r2SCAN+rVV10 with independent particles and HSE06's gap, where absorption reaches 1 per μm run on Mg2HgTe3 (Cc) finished: absorption onset (α = 1 μm⁻¹) = 2.11 eV
HSE run on ordered Ba0.75Ca0.25CeAs2 (R-3m) finished: theoretical bandgap = 0.97 eV
r2SCAN+U run on HgNiMn2O6 (R3) finished: calculated density = 7.32 g cm⁻³, energy above the convex hull of competing phases = 62 meV/atom
HSE run on stannite Cu2ZnSiTe4 (I-42m) finished: theoretical bandgap = 1.12 eV [lab value: band gap = 1.47 eV (tetragonal)]
r²SCAN run on Ti5Pt3 (P63/mcm), (10-11) surface finished: surface energy γ = 2.11 J/m^2
HSEsol run on BaYHfN3 (C2/c) finished: theoretical direct gap Eg^dir = 2.47 eV, theoretical SOC-corrected band gap = 2.46 eV, calculated density = 7.43 g cm⁻³, energy above the convex hull of competing phases = 27 meV/atom
fully quasi-harmonic phonons in HSE06 (with r2SCAN's k-mesh correction) run on DyAlO3 perovskite finished: full-QHA orientation-averaged linear expansion coefficient αL at 300 K with the HSE06 hybrid functional = 7.2 ppm/°C
r²SCAN run on LiCu2Sn (Pmmn) finished: modulus of elasticity in shear = 30 GPa, modulus of elasticity = 79 GPa
r2SCAN+rVV10 run on Ga2Te3 (Cc) finished: E_f = -0.38 eV/atom [lab value: Ga2Te3 (α, F-43m): formation enthalpy = -239 kJ/mol]
r2SCAN+U run on MgMnTi3O8 (R3m) finished: E_f = -2.98 eV/atom
r²SCAN run on Ge2Si (Cmcm) finished: net magnetization = 0.00 μB/atom
HSE run on MgSiF6 (R-3) finished: a-axis lattice thermal conductivity at 300 K (BTE, HSE06) = 4.53 W/(m K), lattice thermal conductivity κb at 300 K from HSE06 BTE calculations = 4.53 W/(m K), lattice thermal cond. κ_latt ∥ c (T = 300 K, HSE06, Boltzmann eq.) = 5.26 W/(m K), phonon MFP at 50% of cumulative κL at 300 K from the HSE06 Boltzmann transport equation = 8.1 nm, directionally averaged lattice thermal conductivity κL of the isotopically pure crystal at 300 K from the HSE06 phonon BTE = 4.81 W/(m K), fraction of the scattering of heat-carrying phonons arising from four-phonon (4ph) processes in an HSE06 Boltzmann transport calculation at 300 K = 40.6 %
r²SCAN run on MgPt5Si (P4/mmm) finished: modulus of elasticity in shear = 85 GPa, modulus of elasticity = 225 GPa
r²SCAN run on TeSe4 (Cc) finished: electronic part of the relative permittivity (εel) = 10.33
vdW-DF3-opt2 run on Na4Bi2O (P2/m) finished: E_f = -0.73 eV/atom
r²SCAN run on Ti3TaFe2NiIrAs4 (Pmm2) finished: E_f = -0.69 eV/atom
r²SCAN run on Ti3Ge (Cmcm), (221) surface finished: surface energy γ = 1.74 J/m^2
r²SCAN run on Mg5Cu12Al12 (I-43m) finished: calculated density = 4.86 g cm⁻³, energy above the convex hull of competing phases = 87 meV/atom, crystal binding energy relative to isolated atoms = 3.55 eV/atom, electronic DOS g(EF) = 0.31 per eV per atom
r2SCAN+rVV10 run on ZnIn (P63/mmc) finished: E_f = 0.02 eV/atom
r²SCAN run on GdMnCu4 (131) surface (Cmmm) finished: vacuum work function = 3.81 eV
r²SCAN run on Mg3Cd3In (R3) finished: net magnetization = 0.00 μB/atom
r²SCAN run on Nb19Ge5 (10-1) surface (P2/m) finished: vacuum work function = 4.15 eV
HSE06+D3 run on TeO2 (Pca21) finished: theoretical direct gap Eg^dir = 3.61 eV, theoretical SOC-corrected band gap = 3.16 eV, calculated density = 6.13 g cm⁻³, energy above the convex hull of competing phases = 77 meV/atom [lab value: TeO2 (P41212): density = 5.9 g/cm³; TeO2 (alpha-TeO2 (paratellurite), P41212): smallest direct gap = 3.79 eV (powder, diffuse reflectance spectroscopy); TeO2 (amorphous): optical gap = 3.37 eV]
r²SCAN run on NdAc3Be4O10 (P1) finished: E_f = -3.32 eV/atom
r²SCAN run on ordered Ba0.5Ca1.5ScTaO6 (Pn-3) finished: atomic volume = 12.7 A^3/atom
r2SCAN+U run on AlTi(BO3)2 (P2/c) finished: MFP above which phonons contribute half of κL at 300 K from the Boltzmann transport equation with r²SCAN+U = 30.6 nm, r2SCAN+U BTE 4ph share of heat-carrying phonon scattering at T = 300 K = 4.1 %, phonon thermal conductivity over coefficient of linear thermal expansion (κph/α) at 300 K from r2SCAN+U = 2.70 MW/m
r2SCAN+U run on 3R-CuCrO2 finished: theoretical direct gap Eg^dir = 2.65 eV [lab value: smallest direct gap = 3.24 eV (powder, 295 K, diffuse reflectance)]
Boltzmann equation in r2SCAN+rVV10 run on Ca2SnO4 (Pbam), temperature: 300 finished: lattice thermal conductivity (κxx + κyy + κzz)/3 at 300 K (r2SCAN, BTE) = 12.57 W/(m K), smallest principal value of the lattice thermal conductivity tensor at 300 K from r²SCAN with van der Waals interactions = 9.52 W/(m K), ratio of the largest to the smallest principal lattice thermal conductivity at 300 K in r2SCAN with van der Waals interactions = 1.9, mode-averaged phonon linewidth normalized by frequency at 300 K in r2SCAN with van der Waals corrections = 1.3 %, relative coherence contribution to the lattice thermal conductivity at 300 K (BTE, r2SCAN) = 2.86 %
r²SCAN run on Pt2SeI2 (I41/amd) (remark: with spin-orbit coupling) finished: energy above the convex hull of competing phases = 54 meV/atom
r²SCAN run on ScAlF6 (R-3) finished: electronic dielectric permittivity εel (r2SCAN meta-GGA) = 2.06
HSE run on NaNdF4 (P3) (remark: 4f levels left out) finished: theoretical direct gap Eg^dir = 9.66 eV, theoretical SOC-corrected band gap = 9.63 eV
r2SCAN+rVV10 run on K2BaBi2 (R-3m) finished: B0 = 21 GPa